Simulation summary

* GeIr8La4Si7 (I-42m): DFT-PBEsol volume per atom 17.4 Å3/atom
* InSbSn (P3m1): MACE-MPA-0 (machine-learned potential) volume per atom 30.1 Å3/atom
* AgAlMo8Nb4Ti2 (C2/m): hybrid DFT (HSE06) volume per atom 16.0 Å3/atom
* ordered Sn0.6Ge0.4 (Imma): PET-OMAD-S (machine-learned potential) volume per atom 29.8 Å3/atom
* AgCuO2 (P2_1/c): MACE-MPA-0 (machine-learned potential) volume per atom 12.4 Å3/atom; vs measured: volume = 11.88 Å³/atom (diffraction)
* Co2Lu4Sn5 (C2/m): PET-OMat-S (machine-learned potential) volume per atom 22.6 Å3/atom
* Zr6Ru2Li3Zn (I4mm): PET-OMAD-S (machine-learned potential) volume per atom 17.6 Å3/atom
* Ag2BaZn2 (I4/mmm): DFT (r2SCAN) volume per atom 23.1 Å3/atom
* MnP-type PdSi (Pnma): DFT-PBEsol volume per atom 14.5 Å3/atom; vs measured: volume = 14.65 Å³/atom (diffraction)
* coldwellite (Ag2Pd3S): DFT-PBEsol volume per atom 15.5 Å3/atom
* Al2InPdRh2Zr3 (Amm2): hybrid DFT (HSE06) volume per atom 17.8 Å3/atom
* AlIn2Ir4Sn3 (P2/m): HISS volume per atom 18.3 Å3/atom
* CrHfIrTi (I4/mmm): DFT (r2SCAN) (remark: doubtful) volume per atom 15.8 Å3/atom
* Ge2Si (C2): hybrid DFT (HSE06) volume per atom 19.8 Å3/atom
* Ge3Mn2PdSc3 (Amm2): MACE-MPA-0 (machine-learned potential) (remark: not the ground state) volume per atom 16.8 Å3/atom
* Ni6Si6Zr (P6/mmm): MACE-MPA-0 (machine-learned potential) volume per atom 12.2 Å3/atom